Formula & Symmetry & Case & Method & Remark & Highest-frequency Γ mode without LO–TO splitting [1/cm] & lab value \\
\hline
RuZn$_{7}$ & Fm$\bar{3}$m, #225 & - & PET-OMat-S (machine-learned potential) & without LO-TO splitting & 219 & - \\
Nb$_{8}$Re & I4/mmm, #139 & - & GFN1-xTB (tight binding) & without LO-TO splitting & 182 & - \\
YRh2GaPb & P4/nmm & - & MACE-MPA-0 (machine-learned potential) & without LO-TO splitting & 226 & - \\
Hf$_{4}$CP & I4$_{1}$md, #109 & - & DFT (PBEsol) & without LO-TO splitting & 621 & - \\
La3Pd2O7 & I4/mmm & - & MACE-MPA-0 (machine-learned potential) & without LO-TO splitting & 617 & - \\
alpha-magnesium pyrovanadate & P2$_{1}$/c, #14 & under uniaxial strain of -1% in the [010] direction & DFT (PBEsol) & without LO-TO splitting & 989 & - \\
Hf$_{4}$CoSe$_{8}$ & C2/m, #12 & - & PET-OMat-S (machine-learned potential) & without LO-TO splitting & 218 & - \\
Mg$_{4}$As$_{2}$N & I4/mmm, #139 & - & DFT (PBEsol) & without LO-TO splitting & 608 & - \\
Ti$_{2}$Pt$_{2}$In & P4/mbm, #127 & - & PET-OMat-S (machine-learned potential) & without LO-TO splitting & 270 & - \\
PuRh$_{3}$ & Pm$\bar{3}$m, #221 & - & DFT (PBEsol) & without LO-TO splitting & 178 & - \\
BiTiO$_{3}$ & R$\bar{3}$c, #167 & - & PET-OMat-S (machine-learned potential) & without LO-TO splitting & 573 & - \\
MgCdZn2Te4 & P3m1 & - & PET-OMat-S (machine-learned potential) & without LO-TO splitting & 266 & - \\
SrCu$_{2}$GeSe$_{4}$ & P3$_{2}$21, #154 & - & MACE-MPA-0+D3(BJ) (machine-learned potential) & without LO-TO splitting & 264 & - \\
Rb$_{4}$HfS$_{4}$ & I$\bar{4}$2m, #121 & - & PET-OMat-S (machine-learned potential) & without LO-TO splitting & 350 & - \\
FeCo$_{2}$Ni$_{9}$ & P4/mmm, #123 & - & DFT (r2SCAN) & without LO-TO splitting & 294 & - \\
Ta3WB3 & R3m & - & MACE-MPA-0 (machine-learned potential) & without LO-TO splitting & 608 & - \\
Ti$_{2}$N$_{2}$S & Cmc2$_{1}$, #36 & under uniaxial strain of +1% in the [001] direction & DFT (PBEsol) & without LO-TO splitting & 775 & - \\
ScNiO$_{3}$ & R$\bar{3}$c, #167 & - & SevenNet-0 (machine-learned potential) & without LO-TO splitting & 514 & - \\
HfTaMo$_{2}$Ge$_{2}$ & P4mm, #99 & - & PET-OMAD-S (machine-learned potential) & without LO-TO splitting & 264 & - \\
willemite-type zinc germanate & - & under uniaxial strain of -3% in the [0001] direction & hybrid DFT (HSE06) & without LO-TO splitting & 821 & unstrained Zn2GeO4 (R-3): highest zone-centre phonon = 802 cm⁻¹ (micro-Raman) \\
NiMo & Pm$\bar{3}$m, #221 & - & DFT-LDA & without LO-TO splitting & 72 & - \\
SnSiC$_{4}$As$_{8}$ & P$\bar{4}$3m, #215 & - & PET-OMat-S (machine-learned potential) & without LO-TO splitting & 1038 & - \\
Pt$_{7}$Al & Fm$\bar{3}$m, #225 & - & EAM (force field) & without LO-TO splitting & 282 & - \\
silver antimony sulfide & P4mm, #99 & - & GAM & without LO-TO splitting & 367 & - \\
MgSbTe2Br & C2/m & - & PET-OMAD-S (machine-learned potential) & without LO-TO splitting & 250 & - \\
Sc2MnAuC & P4/mmm & - & PET-OMat-S (machine-learned potential) & not the ground state; without LO-TO splitting & 717 & - \\
EuPtAl$_{2}$ & Cmcm, #63 & - & PET-OMat-S (machine-learned potential) & without LO-TO splitting & 323 & - \\
matlockite-type BaFCl & - & - & PBEsol+D3 & without LO-TO splitting & 287 & - \\
La6UO12 & R-3 & - & DFT (r2SCAN) & without LO-TO splitting & 691 & - \\
Ca$_{3}$NiN$_{3}$ & Cmcm, #63 & - & SevenNet-l3i5 (machine-learned potential) & without LO-TO splitting & 559 & - \\
Ca$_{2}$PdAu$_{3}$Ga$_{2}$ & P3m1, #156 & - & DFT (PBEsol) & without LO-TO splitting & 217 & - \\
MgSn$_{4}$Se$_{5}$ & R$\bar{3}$m, #166 & - & PET-OMat-S (machine-learned potential) & without LO-TO splitting & 228 & - \\